Formula  Symmetry  Case  Functional  Remark  Result  experiment
LiZnScN2  P3m1  -  a learned potential, at 300 K with vibrations, on a structure that the potential relaxed and DFT didn't  -  mean atomic volume at T = 300 K from a machine-learned force field with lattice vibrations 10.34 A^3/atom  -
In2S3  R-3  -  r²SCAN  -  volume 23.1 A^3/atom  In2S3 (R-3c): volume = 21.83 Å³/atom (diffraction)
MgY2S4  #119  -  r2SCAN+rVV10  -  formation energy -2.16 eV atom⁻¹  -
Zn2MoO5  Ama2  -  r²SCAN  -  crystal density 5.23 g/cm^3; formation energy with respect to competing phases 110 meV per atom; cohesive energy 4.63 eV atom⁻¹  -
VCaN2  #129  double counting: following, bands: r2scan, kelvin: 600  r2SCAN+DMFT at 600 K, paramagnetic  -  computed paramagnetic-phase band gap from dynamical mean-field theory 0.0 eV; largest persistent on-site moment along one axis in the paramagnetic DMFT solution 0.87 Bohr magnetons; largest single-axis instantaneous local moment from dynamical mean-field theory 1.69 Bohr magnetons  -
CdOI2  Pc  -  r2SCAN+rVV10  -  formation energy -0.67 eV atom⁻¹  -
Pb3TiO4  R3m  -  r2SCAN+U+rVV10  -  net magnetization 0.00 μB per atom  -
MoMn5C3  Cm  -  r²SCAN  -  formation energy -0.03 eV atom⁻¹  -
V3B2O6  #58  start: r²SCAN  G0W0 from r2SCAN  -  r2SCAN+G0W0 band gap 3.40 eV; spin-conserving Eg^dir (G0W0/r²SCAN) 3.47 eV; spin splitting of the conduction band edge (r2SCAN+G0W0) 0.00 eV; exchange splitting of the valence band maximum from G₀W₀ on top of r²SCAN 0.00 eV  -
MgLa2GeO6  #43  -  HSE06  -  computed band-gap energy 5.22 eV  -
K6MnGa3O12H4F2  #1  -  r²SCAN  -  volume 14.7 A^3/atom  -
CuTiSbS4  I-42d  -  r2SCAN+rVV10  -  volume 19.8 A^3/atom  -
MnHoB4  #55  double counting: fixed, kelvin: 600  PBEsol+DMFT at 600 K with a fixed double counting, paramagnetic  4f levels left out; 4f moments left out  computed paramagnetic-phase band gap from dynamical mean-field theory 0.0 eV; m*/m_DFT from DMFT 2.10; linear specific-heat coefficient γ (DMFT, per f.u.) 17.5 mJ/(mol K²); DMFT local moment m_loc on long timescales 0.90 Bohr magnetons; instantaneous on-site magnetic moment m_inst (DMFT) 2.07 Bohr magnetons  -
NiBa5O2  #139  -  r²SCAN  the magnetic order is undecided  maximum on-site magnetic moment 0.18 Bohr magnetons; μ0M 0.02 T; magnitude of the spin polarisation of the Fermi-level density of states 3 %  -
Ni3TeO6  #146  -  r2SCAN+U  -  volume 10.4 A^3/atom  volume = 10.34 Å³/atom (diffraction)
Al2WHf4Si  #140  -  r²SCAN  -  crystal density 11.22 g/cm^3; formation energy with respect to competing phases 77 meV per atom; cohesive energy 6.12 eV atom⁻¹  -
YTi4N6  Cmcm  -  r²SCAN  -  net magnetization 0.00 μB per atom  -
TiTa2N2  R-3m  -  r²SCAN  -  bulk modulus 292 GPa  -
IrSc2SrO6  #176  -  r²SCAN  the magnetic order is undecided  maximum on-site magnetic moment 0.47 Bohr magnetons; μ0M 0.00 T; energetic preference for ferromagnetism over the lowest-lying alternative ordering -2 meV per magnetic atom  -
MgB2O4  #15  -  HSE06  -  computed band-gap energy 6.51 eV  -
TiKTe2  #166  double counting: fixed, bands: pbesol, kelvin: 600  PBEsol+DMFT at 600 K with a fixed double counting, paramagnetic  -  computed paramagnetic-phase band gap from dynamical mean-field theory 0.0 eV; m*/m_DFT from DMFT 1.95; linear specific-heat coefficient γ (DMFT, per f.u.) 29.8 mJ/(mol K²); largest persistent on-site moment along one axis in the paramagnetic DMFT solution 0.81 Bohr magnetons; largest single-axis instantaneous local moment from dynamical mean-field theory 1.66 Bohr magnetons  -
BaSe3  P-421m  -  HSE06  -  computed smallest direct gap 1.99 eV  smallest direct gap = 1.7 eV (powder, optical absorption edge)
MnCrTi2  #225  (210) surface  r²SCAN  -  surface energy γ 2.09 J m⁻²  -
HgBaGe2O6  #162  -  r²SCAN  -  formation energy -1.67 eV atom⁻¹  -
Zn2RuRe2P3  #107  -  r2SCAN+rVV10  -  computed band-gap energy 0.00 eV  -
Fe2SiO4  #70  -  r²SCAN  not an altermagnet  degree of spin polarisation of a current flowing in the best direction 0.00 %; maximum altermagnetic spin splitting 0.00 eV; average altermagnetic spin splitting 0.000 eV  -
Zr3GaFe2Mn2Y4Ca4O24  #9  (010) surface  r²SCAN  -  valence band maximum below the vacuum level 4.98 eV  -
LiInSi2N4  Pc  -  HSE06  -  computed smallest direct gap 4.45 eV; crystal density 4.50 g/cm^3  -
Zr3Co  Cmcm  -  GGA-PBEsol  -  bulk modulus 111 GPa  -
CuYBaO3  #62  -  r²SCAN  -  volume 17.7 A^3/atom  -
Mn5Ge3  #55  -  r²SCAN  -  volume 15.2 A^3/atom  -
MgLiAs  #216  -  HSE06  -  volume 19.5 A^3/atom  -